According to DFT-PBEsol, BeCu$_{2}$S$_{4}$Si [Amm2, no. 38] has an enthalpy of formation of -0.59 eV/atom.
At the DFT-r2SCAN level, ordered Hf$_{0.5}$Zr$_{0.5}$GaSn$_{2}$ [Cmme, no. 67] (periodic 2/2 multilayer) shows an enthalpy of formation of -0.12 eV/atom.
At the DFT-r2SCAN level, AsMgP [C222, no. 21] (periodic 2/2 multilayer) shows a Debye temperature derived from elastic moduli of 314.0 K.
At the HSE06+D3 level, a two-dimensional crystal of S$_{2}$Si (bilayer, 180° twist, S above subsurface S) shows a computed direct gap E$_{g}$,dir of 2.921 eV and an adhesion energy between the two layers of 0.232 J m⁻².
According to DFT-r2SCAN, CoCr$_{4}$Rh [Pmma, no. 51] (periodic 2/2 multilayer) (remark: doubtful) has a spin polarization near the Fermi level of -3.06 % and a largest atomic spin magnetic moment of 1.665 μ_B.
At the rVV10 level, a two-dimensional crystal of Ga$_{2}$Mn$_{2}$Se$_{5}$ (remark: not the ground state; doubtful) shows a spin polarization near the Fermi level of -0.49 %.
According to DFT-HSE06, AlMg$_{2}$Ni [P6$_{3}$/mmc, no. 194] has an enthalpy of formation of -0.25 eV/atom.
At the DFT-r2SCAN level, ordered YSi$_{0.5}$Ge$_{0.5}$ [C2/m, no. 12] (periodic 2/2 multilayer) shows a computed bandgap of 0.00 eV.
At the DFT-r2SCAN level, Cu$_{2}$Ga$_{3}$Sc [P6/mmm, no. 191] shows an enthalpy of formation of -0.31 eV/atom.
At the DFT-r2SCAN level, V$_{3}$WZr$_{2}$ [R$\bar{3}$m, no. 166] shows an enthalpy of formation of -0.01 eV/atom.
When CdSiO3 (P21/c) is measured, the volume is 12.62 Å³/atom (293 K, diffraction). At the DFT-r2SCAN level, CdSiO3 [Pm-3m] shows a cell volume per atom of 9.2 A^3/atom.
According to DFT-PBEsol, Zr2Cu2SiGeP2 [P21/m] (2 + 2 superlattice) has an enthalpy of formation of -0.80 eV/atom.
At the SCAN level, AsCu$_{3}$PY [P3m1, no. 156] (periodic 1/1 multilayer) shows a density of states within about 0.4 eV of the Fermi energy of 0.091 states/eV per atom.
According to MS-PBEl, Ta3Ni2 [I4/mmm] (remark: doubtful: it includes the strain energy of another functional's geometry) has an enthalpy of formation of -0.16 eV/atom.
At the PET-MAD-S 1.6 (machine-learned potential) level, cubic Laves phase V$_{2}$Zr shows an enthalpy of formation of 0.05 eV/atom.
According to MACE-MPA-0 (machine-learned potential), Ag4Pb2Se3S3 [Cm] (1 + 1 superlattice) has a Debye temperature derived from elastic moduli of 124.5 K.
At the DFT-r2SCAN level, Ag$_{2}$Al$_{2}$La [I4/mmm, no. 139] shows a cell parameter a of 4.530 Å, a cell parameter along the c axis of 10.46 Å, a mass per unit volume of 6.320 g/cm3, a ⟨d$_{NN}$⟩ of 2.767 Å and an Al–neighbour distance averaged over the 5 closest atoms of 2.616 Å.
At the r2SCAN-L level, AuPd [Pm$\bar{3}$m, no. 221] (periodic 1/1 multilayer) (remark: doubtful: the average over energy may be far from the value at the Fermi level itself, and can even change the other way) shows a density of states within about 0.4 eV of the Fermi energy of 0.872 states/eV per atom.
According to DFT-PBEsol, HfInMgZr [Pmma, no. 51] (periodic 1/1 multilayer) has a density of states within about 0.4 eV of the Fermi energy of 0.830 states/eV per atom.
According to revTPSS, GePtSi$_{2}$Sr [I4mm, no. 107] has a computed bandgap of 0.00 eV.
According to WC, CoFe$_{2}$Ni$_{4}$Pd [P4/mmm, no. 123] (periodic 1/1 multilayer) has a density of states within about 0.4 eV of the Fermi energy of 0.838 states/eV per atom, a spin polarization near the Fermi level of -55.25 % and a largest atomic spin magnetic moment of 2.855 μ_B.
According to DFT-PBEsol, CuHf$_{2}$Pd [P2$_{1}$/m, no. 11] (periodic 4/4 multilayer) has a computed bandgap of 0.00 eV.
According to PET-OMat-S (machine-learned potential), MgPt$_{2}$Si$_{2}$ [Cmcm, no. 63] has an enthalpy of formation of -0.68 eV/atom.
At the PET-OMat-S (machine-learned potential) level, CoMoNi$_{2}$ [P4/mmm, no. 123] shows a cell volume per atom of 11.8 A^3/atom.
At the LAK level, CsPbAs [R3m] shows an enthalpy of formation of -0.47 eV/atom.
According to DFT-PBEsol, AlSnTi$_{6}$ [P$\bar{6}$m2, no. 187] (periodic 1/1 multilayer) has a cell volume per atom of 16.8 A^3/atom.
At the DFT-r2SCAN level, AgAlBrGaS$_{3}$ [Cm, no. 8] (periodic 1/1 multilayer) (remark: doubtful) shows a directionally averaged hole effective mass (harmonic mean) of 1.159 m_0.
In experiments on AuIn (phase not stated), the formation enthalpy is -10.8 kcal/mol (298.15 K). At the DFT-r2SCAN level, AuIn [Pnma, no. 62] shows an enthalpy of formation of -0.26 eV/atom.
According to DFT-PBEsol, CoIrTa [Pmmm, no. 47] (periodic 1/1 multilayer) has a cell volume per atom of 13.8 A^3/atom.
According to DFT-r2SCAN, ZrTiGe4 [F222] (1 + 1 superlattice) has a mass per unit volume of 6.978 g/cm3, a ⟨d$_{NN}$⟩ of 2.684 Å, a cell parameter a of 5.168 Å, a b lattice parameter of 8.826 Å, a cell parameter along the c axis of 8.965 Å and a Ti–neighbour distance averaged over the 10 closest atoms of 2.855 Å.
At the WC level, Pt$_{2}$Sc$_{3}$Ti [P4/mmm, no. 123] shows a density of states within about 0.4 eV of the Fermi energy of 0.964 states/eV per atom.
According to DFT (LDA), SnTi$_{6}$Zn [P4/mmm, no. 123] (periodic 2/2 multilayer) has a computed bandgap of 0.00 eV.